Simulation summary

Formula; Symmetry; Case; lab value; Method; Remark; Result
TcZr7Hf8O32; P1, No. 1; -; -; r²SCAN; -; atomic volume 11.3 Å^3/atom
Ni16Nb6Si7; Fm-3m, No. 225; -; -; r²SCAN; -; calculated energy band gap 0.00 eV
InMgCuTe3(201) surface; C2221, No. 20; -; -; r²SCAN+rVV10; -; γ_surf 0.54 J/m2
TaTiN(01-11) surface; P3m1, No. 156; -; -; r²SCAN; -; γ_surf 2.24 J/m2
W2Be; I4/mcm; -; -; r²SCAN; -; total magnetic moment per atom 0.00 μB/atom
Nb5Mg2O9; P4/mmm, No. 123; -; -; r²SCAN; -; formation energy -2.29 eV per atom
ZnMoN2; P63mc; -; -; r²SCAN; -; "shear elastic modulus 125 GPa; modulus of elasticity 323 GPa"
Mo2MgO4; Pnma, No. 62; -; -; r²SCAN+U; -; "shear elastic modulus 63 GPa; modulus of elasticity 167 GPa"
YIn15Sb16; Cm; -; -; r²SCAN+rVV10; -; formation energy -0.22 eV per atom
CdAg2SiTe4; I-42m, No. 121; -; -; r²SCAN+rVV10; -; "shear elastic modulus 14 GPa; modulus of elasticity 38 GPa"
Hf2CuNaSe5; Cmcm, No. 63; -; -; r²SCAN; -; total magnetic moment per atom 0.00 μB/atom
HeSc18Si54; Pm, No. 6; without spin polarization; -; r²SCAN; -; "crystallographic density D_x 3.18 g/cc; E_coh per atom 4.74 eV per atom; density of states at the Fermi energy 0.293 per eV per atom"
Al5ZnHf2; Pbam, No. 55; -; -; r²SCAN; -; "charge-current spin polarization P_j (majority spin positive) 0.00 %; minimum plasma frequency over all directions 5.26 eV; largest principal value of the plasma frequency tensor 5.40 eV; resistivity–MFP product 14.9 10⁻¹⁶ Ω m²; resistivity times electron mean free path along the axis where the product is smallest 14.6 10⁻¹⁶ Ω m²; ρ × λ (worst-case axis) 15.3 10⁻¹⁶ Ω m²"
Zr3AsTe3; P21/m, No. 11; -; -; r²SCAN; -; "shear elastic modulus 37 GPa; modulus of elasticity 92 GPa"
LuSiB; P-6m2, No. 187; -; -; r²SCAN; -; bulk modulus B_0 141 GPa
Co4FePr; P-6m2, No. 187; -; -; r²SCAN; -; "crystallographic density D_x 8.17 g/cc; signed distance to the hull of all other phases (positive above) 75 meV per atom; density of states at the Fermi energy 0.66 per eV per atom"
Y4Te3Se4; C2/m, No. 12; -; -; r²SCAN+rVV10; -; calculated energy band gap 1.59 eV
Tb2PdGe2; C2/m; -; -; r²SCAN; -; formation energy -1.02 eV per atom
InBi3S6; R3m, No. 160; -; -; DD-RSH-CAM with spin-orbit coupling; -; calculated energy band gap 0.89 eV
Cd3Ag5(31-2) surface; C2/m, No. 12; -; -; r²SCAN+rVV10; -; γ_surf 1.04 J/m2
Sc11Cu12BiSr12Se36; C2/m, No. 12; -; -; r²SCAN; -; total magnetic moment per atom 0.00 μB/atom
In5NiGd; P4/mmm, No. 123; -; -; r²SCAN; -; total magnetic moment per atom 0.00 μB/atom
BaCuBi; P63/mmc; -; -; r²SCAN+rVV10; -; "shear elastic modulus 30 GPa; modulus of elasticity 73 GPa"
ordered Mg0.25Cd0.75S; P-43m, No. 215; -; -; r²SCAN+rVV10; -; total magnetic moment per atom 0.00 μB/atom
Ga2Mg3Se6; P1, No. 1; -; -; r²SCAN+rVV10; -; total magnetic moment per atom 0.00 μB/atom
LaGeBi(131) surface; Cmcm, No. 63; -; -; r²SCAN; -; WF 3.64 eV
Cu4CaAs3; P4/mmm, No. 123; -; -; r²SCAN; -; atomic volume 16.7 Å^3/atom
beta-trimagnesium diarsenide(10-11) surface; -; -; -; r²SCAN+rVV10; -; ionisation energy 3.98 eV
BaPr2PdO5; P4/mbm; -; -; HSE06 with spin-orbit coupling where it matters, over all directions; without spin-orbit coupling; electron effective mass 2.47 m0
BaSiN2; Cmce, No. 64; -; optical gap 4.1 eV (roughly, at an unstated temperature); r²SCAN; -; calculated direct band gap 3.56 eV
4H-metallic silver; -; -; "Ag (Fm-3m): shear modulus 27 GPa; Ag (fcc, Fm-3m): Young's modulus 75 GPa"; r²SCAN; -; "shear elastic modulus 29 GPa; modulus of elasticity 80 GPa"
ZrNbP; Pnma; interstitial He; -; r²SCAN; -; "binding energy of a single interstitial He atom -3.44 eV; ΔV on adding one He atom 6.3 Å3; change in total cell magnetisation on addition of one helium atom 0.00 μ_B"